Calculated properties

titanium vanadium tungsten germanide (TiVWGe6) (P2, monoclinic) was studied in RPBE, where its density of states within about 0.2 eV of the Fermi level equals 0.480 states/eV per atom.

hafnium manganese arsenide (Hf4MnAs) (P4/mcc, tetragonal) was studied in DFT-PBE, where its lattice constant a equals 6.373 Å and its lattice constant c equals 5.713 Å.

When unstrained Pd2Si (C22, P-62m) is measured, a = 6.48, c = 3.42 Å. When unstrained Pd2Si (P-62m) is measured, the density is 9.59 g/cm³. Within DFT-r2SCAN, Pd2Si (P-62m) (-2.4% uniaxial strain along [1-100]) is found to have a lattice constant a of 6.377 Å, a lattice constant c of 3.549 Å, a density of 9.434 g/cm³, a mean distance to the nearest neighbour of 2.444 Å, a shortest distance from Pd to its first shell of neighbours of 2.387 Å and a longest distance from Pd to its first shell of neighbours of 2.865 Å.

cesium potassium cobalt fluoride (CsKCoF5) (Cmcm, orthorhombic) was studied in PBE+U, where its lattice constant a equals 6.106 Å, its lattice constant b equals 15.06 Å and its lattice constant c equals 6.924 Å.

Experiment gives unstrained W3Re (A15, Pm-3n) a band gap of 0 eV (a metal, no gap). Within DFT-PBE, the W-Re compound W3Re (P2/m, monoclinic) (+2% biaxial strain parallel to (001)) is found to have a computed band gap of 0.00 eV.

Ge3Si3N8 (P-6) (-3% biaxial strain in the (0001) plane) was studied in PET-MAD-S 1.6+D3(BJ) (machine-learned potential), where its volume equals 10.7 Å³ per atom.

Experimentally, ZrN (Fm-3m) has a volume of 11.99 Å³/atom (diffraction). cubic ZrN was studied in DFT (LDA), where its volume equals 11.6 Å³ per atom.

InSbTe2 (I4/mcm, tetragonal) was studied in PET-MAD-S 1.6 (machine-learned potential), where its volume equals 33.8 Å³ per atom.

titanium rhenium telluride (TiReTe4) (P-6m2, hexagonal) was studied in DFT-PBE (remark: doubtful), where its largest spin moment on one atom equals 0.195 μB.

rubidium niobium oxide (Rb3NbO8) (I-42m, tetragonal) (-1.5% biaxial strain parallel to (100)) was studied in DFT-PBE, where its volume equals 17.4 Å³ per atom.

Within SevenNet-0 (machine-learned potential), TaOSe (Cmmm, orthorhombic) is found to have an energy of formation of -1.58 eV per atom.

Within PBE0@PBE, HfSiO4 (Cmmm, orthorhombic) (ε_biax = -3% in the (001) plane, all other strains zero) is found to have a computed smallest direct gap of 4.663 eV.